We ran SCAN on LaYAl$_2$O$_6$ (R32, No. 155) and found that its calculated smallest direct gap is 5.177 eV. When InS (C2/m, No. 12) (+2% (010) biaxial strain) is calculated with DFT-LDA, the calculated smallest direct gap is 1.081 eV. In the lab, unstrained InS (Pnnm) shows a smallest direct gap of 2.45 eV (single crystal, 290 K, electroreflectance). We ran HSE06 hybrid DFT on TiO$_2$ (P4$_2$/nmc, No. 137) (external pressure of 2 GPa) and found that its calculated smallest direct gap is 3.954 eV. When TiO2 (anatase, I41/amd) at ambient pressure is measured, the smallest direct gap is 3.5 eV. When 2H-MoTe$_2$ (P6$_3$/mmc, No. 194) (-1% (0001) biaxial strain) is calculated with HSE06@PBE, the calculated smallest direct gap is 1.618 eV. Measurements on MoTe2 (P63/mmc) find a smallest direct gap of 1.06 eV (roughly, as the A exciton's energy, at an unstated temperature, by spectroscopic ellipsometry, on exfoliated multilayer flakes). We ran HSE06 hybrid DFT on MgZnNF (P-6m2) (-3% biaxial strain in the (0001) plane) and found that its calculated smallest direct gap is 0.891 eV. When hawleyite (CdS) (external pressure of 2 GPa) is calculated with DFT-LDA, the calculated smallest direct gap is 1.232 eV. When CdS (cubic, F-43m) at ambient pressure is measured, the band gap is 2.5 eV (direct). We ran HSE06@PBE on In$_2$Ga$_3$AlN$_6$ (Cm, No. 8) (+3% (001) biaxial strain) and found that its calculated smallest direct gap is 2.025 eV. We ran GFN1-xTB (tight binding) on MoSSe (P-3m1) (-1.5% biaxial strain in the (0001) plane) (remark: doubtful: it relaxed to a cell whose proportions differ from the given one's by over 8%) and found that its calculated smallest direct gap is 1.425 eV.